MACE-MPA-0 (machine-learned potential) predicts that TlGaP2 (R3m) (on the lattice of TlInP2) has a lowest zone-centre optic mode frequency (negative when imaginary) of 59.03 1/cm. r2SCAN meta-GGA gives AsSb3 (Cm) (+1% biaxial strain in the (100) plane, other dimensions held) (remark: doubtful) an electronic density of states near the Fermi level (within about 0.2 eV) of 0.033 states/eV per atom. HSE06@PBE predicts that PbSnO2 (P4/nmm) (-0.8% biaxial strain in the (001) plane) has a calculated energy band gap of 1.17 eV. r2SCAN meta-GGA predicts that In3GaTe2Se2 (F222) has a calculated E_g (direct) of 0.278 eV. r2SCAN meta-GGA gives PdAuSn8 (C222) an a of 6.500 Å, a unit-cell parameter b of 11.84 Å, a c of 6.457 Å, a density of 8.375 g/cm^3, an average nearest-neighbor distance ⟨d_NN⟩ of 2.819 Å and a minimum first-shell coordination distance d_min of Pd of 2.799 Å. PET-OMat-S+D3(BJ) (machine-learned potential) predicts that W2Mo2S7Se (Cm) (+2.4% biaxial strain in the (100) plane, other dimensions held) has an energy difference ΔE with respect to the unstrained lattice of 16.45 meV per atom and a mean biaxial stress (tension positive) of 5.916 GPa. DFT (PBE) gives GeSSe (Cc) (remark: without LO-TO splitting) a highest optical phonon frequency at Γ of 368 1/cm. DFT (PBE) predicts that NbCr5B3 (Pmma) has an average volume per atom of 10.2 Å³/atom. r2SCAN meta-GGA gives siderite (FeCO3) (R-3c) (+1% biaxial strain in the (11-20) plane) a magnetic moment of 0.80 Bohr magnetons per atom. r2SCAN+D3(BJ) predicts that NbWMo2S8 (Imm2) (+0.5% biaxial strain in the (010) plane) has an average volume per atom of 18.4 Å³/atom. DFT (PBE) gives K2HgO2 (I4/mmm) (+1% uniaxial strain along [110], other dimensions held) a calculated E_g (direct) of 2.292 eV. Experiment gives InGaP2 (alloy, F-43m) an electron mass of 0.092 m_e (film, optically detected cyclotron resonance). r2SCAN+D4 gives InGaP2 (Cm) an electron effective mass m* of 0.10 m_0. DFT (PBE) gives SnGeSi6O16 (C2) (-1% biaxial strain in the (010) plane) a calculated energy band gap of 3.97 eV. DFT (PBE) gives LaCo4Si12 (Im-3) an a of 8.107 Å. DFT (PBEsol) gives MgCd3O4 (Pm) an average nearest-neighbor distance at the 4-coordinate Cd site of 2.193 Å. GFN1-xTB (tight binding) gives GeSi11 (P3m1) a lowest zone-centre optic mode frequency (negative when imaginary) of 55.39 1/cm. r2SCAN meta-GGA predicts that HfTi2VS8 (Pmmm) has a magnetic moment of 0.09 Bohr magnetons per atom. In the lab, AgBiO3 (R-3) shows a volume of 14.81 Å³/atom (diffraction). r2SCAN meta-GGA predicts that AgBiO3 (R-3) has an average volume per atom of 14.7 Å³/atom. Experiment gives GaAs (F-43m) a Poisson's ratio of 0.25, a Knoop hardness of 750 kgf/mm² (300 K), a longitudinal speed of sound of 5.24 km/s and a transverse speed of sound of 3.35 km/s (single crystal, 300 K, piezoelectrically active shear mode). DFT (PBEsol) predicts that wurtzite GaAs (P63mc) has an elastic constant C33 of 155.1 GPa, an elastic constant C44 of 34.58 GPa, a Poisson's ratio from the Hill-averaged bulk and shear moduli of 0.245, a hardness (Vickers, empirical estimate) of 6.460 GPa, a longitudinal sound velocity v_l (polycrystalline) of 4.892 km s⁻¹ and a transverse elastic wave velocity in the polycrystal of 2.841 km s⁻¹. PET-MAD-S 1.6 (machine-learned potential) gives Li2FCl (P4/mmm) an average volume per atom of 12.9 Å³/atom. GFN1-xTB (tight binding) predicts that CdAg6Cl8 (Fm-3m) (remark: doubtful) has a harmonic mean of the directional hole effective masses of 0.968 m_0. DFT (PBEsol) gives Co3PdB2 (Fmm2) (spins alternating (100) planes) a magnetic moment of 0.00 Bohr magnetons per atom. In experiments on CrBr3 (R-3), the volume is 25.74 Å³/atom (diffraction). rev-vdW-DF2 predicts that CrBr3 (R-3) has an average volume per atom of 26.3 Å³/atom. HSE06 hybrid DFT predicts that BiSb2Te3 (P3m1) (remark: doubtful: the gap is so narrow that the bands may be crossed or inverted) has a calculated energy band gap of 0.12 eV. GFN1-xTB (tight binding) predicts that SnSi2Ge3 (Cc) (-1.5% biaxial strain in the (001) plane) has an energy difference ΔE with respect to the unstrained lattice of 5.018 meV per atom and a mean biaxial stress (tension positive) of -2.225 GPa. DFT (PBEsol) predicts that FeGa3 (P42/mnm) (-1.2% biaxial strain in the (001) plane) has a calculated energy band gap of 0.38 eV. DFT (PBE) gives Co6SnGeC2 (P4/mmm) a magnetic moment of 0.18 Bohr magnetons per atom. PET-MAD-S 1.6 (machine-learned potential) gives VW2Ge3Si3 (Cm) a bulk modulus B_0 of 179 GPa. DFT (PBEsol) predicts that MgScGaSnN4 (Pm) (+1.2% biaxial strain in the (100) plane) has a distance from nitrogen to the furthest atom in its first coordination sphere of 2.126 Å and a relative change in the (100) interplanar spacing of -1.243 %. rev-vdW-DF2 predicts that Ge5S4Se6 (P-3m1) has a calculated energy band gap of 0.00 eV. PET-OMat-S (machine-learned potential) gives NbSiC2 (P3m1) a bulk modulus B_0 of 187 GPa. DFT-LDA predicts that Li2AgAl (Fm-3m) has a bulk modulus B_0 of 56 GPa.